[WC] wurtzite GaN, neutral nitrogen on the gallium site, 36-atom cell: calculated widest gap near the Fermi level = 0.941 eV, calculated gap between filled and empty levels = 0.941 eV; vs lab value: undoped GaN (wurtzite, P63mc): band gap 3.51 eV (2 K)
[DFT-PBEsol] rhombohedral Pb2STe (R-3m), neutral tellurium on the lead site, 28-atom cell: mean outward shift of the defect site's first shell of neighbours = -0.027 Å, largest shift of a host atom = 0.455 Å
[DFT-PBE] diamond cubic Si (Fd-3m), (001) slab, 13.6 Å film, hydrogen-capped (remark: doubtful: it includes the strain energy of another functional's geometry): surface energy relative to the bulk and H2 molecules = 0.457 J/m²
[PET-OMAD-S+D3(BJ) (machine-learned potential)] tetragonal CdInGaSe4 (I-4): volume = 25.1 Å³/atom
[DFT-PBE] zincblende CdTe: bulk modulus = 35 GPa; vs lab value: bulk modulus 42 GPa (zincblende, powder, high-pressure XRD)
[DFT-PBEsol] tetragonal NbFeZn2 (P4/mmm), (110) slab, 3.9 Å film: surface energy = 1.83 J/m2
[hybrid DFT (HSE06)] hexagonal K2CdZnBi2 (P-6m2), (11-20) slab, 9.6 Å film: ionization energy = 4.15 eV
[DFT-PBE] 6H-ZnS, neutral missing sulfur atom (site 2 of 3), 36-atom cell: mean outward shift of the defect site's first shell of neighbours = -0.155 Å, largest shift of a host atom = 0.775 Å
[DFT-PBEsol] Sb3Ga3Se6Te2S, free-standing 2D crystal (remark: doubtful: the cell and its end members may not have kept one structure): energy of mixing from SbGaSe2Te and SbGaSe2S as such sheets = -3.514 meV/atom
[SCAN] TiTaC2 (R-3m): density of states within about 0.4 eV of the Fermi level = 0.283 states/eV per atom
[DFT-PBE] monoclinic Na8CdSb3 (Cm), middle pair: calculated widest gap near the Fermi level = 0.276 eV, calculated gap between filled and empty levels = 0.276 eV
[DFT-PBE] hexagonal Ta2N (P-31m), neutral native tantalum interstitial, 27-atom cell (remark: doubtful: the result may have an error that comes from the set-up or the analysis): largest shift of a host atom = 1.939 Å
[DFT-PBE] cubic SrTiO3 (Pm-3m): lattice constant a = 3.941 Å, density = 4.977 g/cm³, mean distance to the nearest neighbour = 2.134 Å, mean distance from Sr to its 12 nearest neighbours = 2.787 Å; vs lab value: a = 3.9 Å (cubic perovskite, ceramic, 298 K, powder XRD), density 5.13 g/cm³ (specific gravity)
[hybrid DFT (HSE06)] rhombohedral Al3B2P2As3 (R3m): calculated widest gap near the Fermi level = 1.329 eV, calculated gap between filled and empty levels = 1.329 eV
[RPBE] rhombohedral ScAlN2 (R-3m): calculated band gap = 0.79 eV
[MACE-MPA-0 (machine-learned potential)] rhombohedral CsGeBr3, germanium-site bismuth, 1 in 7: substitution energy = 0.14 eV
[PBE+D3(BJ)] Hf4TiSe10 (C2/m), sheet, 1 layer: ionization energy = 5.33 eV
[DFT-PBE] rocksalt LaSe: density of states within about 0.2 eV of the Fermi level = 0.614 states/eV per atom, mean Fermi velocity = 6.767 10⁵ m/s
[HSE06@PBE] MgZn2O3 (Immm): calculated band gap = 3.57 eV; vs lab value: MgZn2O3 (alloy, P63mc): band gap 3.99 eV (film, optical transmission)
[DFT-PBE] InAl2Sb3 (P3m1), (11-20) surface, 4.5 Å film: electron affinity = 3.69 eV
[LDA (VWN)] FeB-type HfSi (Pnma), (010) slab, 7.5 Å film (remark: doubtful: it includes the strain energy of another functional's geometry): surface energy = 2.21 J/m2
[HSE06@PBE] orthorhombic PbO (Pmn21), free-standing 2D crystal, 1 layer: calculated smallest direct gap = 3.290 eV; vs lab value: bulk PbO (P4/nmm): smallest direct gap 2.84 eV (300 K, optical absorption)
[DFT-PBEsol] β-GaAlO3: shortest distance between two atoms = 1.766 Å
[GLLB-SC] Ga2AlP2As (P3m1), (11-20) surface, 3.9 Å film: calculated smallest direct gap = 3.246 eV
[DFT-PBE] MnP-type PdSi (Pnma), (001) surface, 6.2 Å film: surface energy = 1.48 J/m2
[DFT-PBEsol] InBAl2N4 (Pm): lattice constant a = 5.007 Å, lattice constant b = 3.095 Å, lattice constant c = 5.380 Å, density = 4.694 g/cm³, mean distance to the nearest neighbour = 1.754 Å, mean distance from B to its 4 nearest neighbours = 1.720 Å
[DFT-PBEsol] TiSiC2 (P3m1), Bi substituting for Si (site 1 of 3), 11.1% Bi: lattice constant a = 3.214 Å, lattice constant c = 16.04 Å, mean distance from the doped site to its 4 nearest neighbours = 2.197 Å, change in volume per atom = 3.100 %
[PET-OMat-S (machine-learned potential)] L12 MnPt3 (Pm-3m), (111) slab, 4.5 Å film: surface energy = 1.57 J/m2
[vdW-DF-cx] tetragonal Si3CGe2 (I-4m2) (remark: doubtful): density of states within about 0.4 eV of the Fermi level = 0.117 states/eV per atom
[RPBE] tetragonal HfCoNiSi2 (I-4m2): net magnetic moment = 0.11 μB/atom
[hybrid DFT (HSE06)] trigonal SnSi2 (P-3m1), (11-20) slab, 8.3 Å film, hydrogen-capped: calculated band gap = 1.86 eV
[MACE-MPA-0+D3(BJ) (machine-learned potential)] monoclinic Sn9Se16Cl2 (C2/m), close pair: interaction energy of the pair (negative for attraction) = 0.176 eV